Calculated properties

Task: estimate the BLYP result for monoclinic In2Ga2NSb3 in Cm, no. 8 (at 3 gigapascals).
Answer: mean atomic volume 28 Å³/atom

Task: estimate the DFT-r2SCAN result for BaSrCa2S8 in P2.
Answer: mean atomic volume 26 Å³/atom

Task: estimate the DFT-r2SCAN result for trigonal CaScCu2Sn2 in P-3m1, no. 164.
Answer: mean atomic volume 21 Å³/atom

Measurements on unstrained Bi2Te3 (R-3m) find a volume of 33.95 Å³/atom (diffraction).
Q: What does GFN1-xTB (tight binding) give for rhombohedral Bi2Te3 in R-3m, no. 166 (uniaxial [1-100] strain of -1.2%)?
A: The mean atomic volume is 30 Å³/atom.

Task: estimate the MEAM (force field) result for tetragonal CoNi5 in P4/mmm, no. 123 (uniaxial [110] strain of +0.8%).
Answer: mean atomic volume 11 Å³/atom

Q: What does SCAN give for monoclinic Ag2In2GeO6 in C2/m, no. 12?
A: The mean atomic volume is 15 Å³/atom.

Task: estimate the DFT-r2SCAN result for orthorhombic CeCoSi3 in Fmm2, no. 42.
Answer: mean atomic volume 16 Å³/atom

Q: What does DFT-r2SCAN give for rhombohedral PbWF6 in R-3, no. 148?
A: The mean atomic volume is 17 Å³/atom.

Q: What does DFT-r2SCAN give for orthorhombic Mo4Pd in Fmmm, no. 69?
A: The mean atomic volume is 15 Å³/atom.

Task: estimate the rVV10 result for TlSiS3 in P-31m (+0.5% biaxial strain in the (0001) plane).
Answer: mean atomic volume 24 Å³/atom

Task: estimate the HISS result for hexagonal LiLuZn in P-62m, no. 189.
Answer: mean atomic volume 21 Å³/atom

Task: estimate the PET-OMat-S (machine-learned potential) result for rhombohedral Mg6HgS6Se in R3m, no. 160.
Answer: mean atomic volume 24 Å³/atom